LDA gives ordered Cd₀.₅Zn₀.₅Sn₂O₅ (Amm2, no. 38) (+2% biaxial strain in the (010) plane) an average volume per atom of 13 Å^3/atom.

r2SCAN gives B5NP2As2 (R3m) (remark: doubtful: the gap is so narrow that the bands may be crossed or inverted) a computed energy band gap of 0.1 eV.

LDA predicts that PtPdTe₄ (P2₁/c, no. 14) (+1.2% uniaxial strain along [001]) has an average volume per atom of 24 Å^3/atom.

MACE-MPA-0 (machine-learned potential) predicts that Cs₂AgScF₆ (Fm-3m, no. 225) has an average volume per atom of 19 Å^3/atom.

PET-MAD-S 1.6+D3(BJ) (machine-learned potential) gives α-GaN (+1.6% biaxial strain in the (11-20) plane) an average volume per atom of 12 Å^3/atom. Measurements on unstrained GaN (P63mc) find a volume of 11.52 Å³/atom (diffraction).

rigid-ion Morse (force field) predicts that GeO₂ (R32, no. 155) has a single-crystal elastic constant C44 of 27.35 GPa, a Hill-averaged Poisson ratio of 0.357, a longitudinal sound speed in the polycrystalline material of 5.030 km/s, a polycrystalline shear wave velocity of 2.369 km/s and a Debye temperature (elastic) of 291.1 K. Experimentally, GeO2 (amorphous) has a Poisson's ratio of 0.21, a longitudinal speed of sound of 3510 m/s and a Debye temperature of 309 K (low-temperature limit). Experimentally, GeO2 (rutile, P42/mnm) has a transverse speed of sound of 4.9 km/s (298 K).

rev-vdW-DF2 gives MnTe (Cmcm, no. 63) (+1.2% uniaxial strain along [010]) a D(E) averaged from about 0.4 eV below to about 0.4 eV above EF of 0.734 states/eV per atom and a largest on-site spin moment of 3.435 μ_B. Experimentally, unstrained MnTe (P63/mmc) has an ordered moment of 4.62 μB (single crystal, for Mn, 2 K, single-crystal neutron diffraction).

PBEsol predicts that Li2SbNbO6 (P4/m) (remark: doubtful) has a hole effective mass mh* harmonically averaged over directions of 1.545 m_e.

PBE+D3(BJ) predicts that TaMoSe₄ (P-6m2, no. 187) (-2.25% biaxial strain in the (0001) plane) has a perpendicular strain ε⊥ along the (0001) normal of 0.782 %.

RPBE gives Nb₃VSe₈ (P3m1, no. 156) a D(E) averaged from about 0.4 eV below to about 0.4 eV above EF of 0.645 states/eV per atom, a spin polarization near the Fermi level of -8.85 % and a largest on-site spin moment of 0.946 μ_B.

PBEsol predicts that ZnSiO₃ (Imm2, no. 44) (+2.4% biaxial strain in the (100) plane) has a conduction-band effective mass of 0.31 m_e.

PBEsol gives CrMnO4 (P21/m) (-1.6% uniaxial strain along [001]) an average volume per atom of 10 Å^3/atom. When unstrained CrMnO4 (Cmcm) is measured, the volume is 12.84 Å³/atom (298 K, diffraction).

GFN1-xTB (tight binding) gives ordered Mo₀.₅W₀.₅S₂ (C2/m, no. 12) a hole effective mass mh* harmonically averaged over directions of 1.058 m_e.

PBE predicts that YScInN₃ (C2/m, no. 12) has a ΔHf of -1.1 eV atom⁻¹.

BLYP predicts that ZrNi6Si6 (P6/mmm) has a D(E) averaged from about 0.4 eV below to about 0.4 eV above EF of 0.586 states/eV per atom.